Calculated properties

When SiH3I (#31) (at 1.5 GPa) is calculated with r2SCAN+D3(BJ), the atomic volume is 16.9 Å^3/atom. In experiments on SiH3I (P21/c) at ambient pressure, the volume is 19.59 Å³/atom (diffraction). When SrAuSn2Si (I4mm) is calculated with r2SCAN+rVV10, the atomic volume is 24.2 Å^3/atom. When Zn5Mg (#155) is calculated with DFT (LDA), the atomic volume is 14.6 Å^3/atom. We ran DFT-HSE06 on AlMn2Si2 (#164) (remark: not the ground state) and found that its atomic volume is 14.4 Å^3/atom. We ran PBEsol+D3(BJ) on HgCdSe2 (#160) and found that its atomic volume is 28.0 Å^3/atom. We ran PET-OMAD-S (machine-learned potential) on In4LaY (F-43m) and found that its atomic volume is 25.3 Å^3/atom. We ran DFT (LDA) on Te4Sb3AsI4 (#8) and found that its atomic volume is 33.5 Å^3/atom. When Ca3SeC3 (#65) (+1% uniaxial strain along [010]) is calculated with DFT-HSE06, the atomic volume is 21.2 Å^3/atom. When TaTi3Sb2P2 (P3m1) is calculated with DFT-PBEsol, the atomic volume is 17.6 Å^3/atom. When HfPd2 (Fddd) is calculated with BEEF-vdW, the atomic volume is 17.3 Å^3/atom. When AuCsC2 (#131) is calculated with DFT-r2SCAN, the atomic volume is 29.8 Å^3/atom. We ran r2SCAN+SOC on IrCu2 (#63) and found that its atomic volume is 12.6 Å^3/atom. When Ge3SiO8 (Cmmm) is calculated with DFT (LDA), the atomic volume is 8.8 Å^3/atom. When Ga2AlP2As (Cm) (-0.8% uniaxial strain along [100]) is calculated with DFT-r2SCAN, the atomic volume is 21.1 Å^3/atom. When ZnHf2C (#194) is calculated with DFT-r2SCAN, the atomic volume is 16.3 Å^3/atom. We ran DFT-PBEsol on Li2SnO3 (Cmc21) and found that its atomic volume is 11.9 Å^3/atom.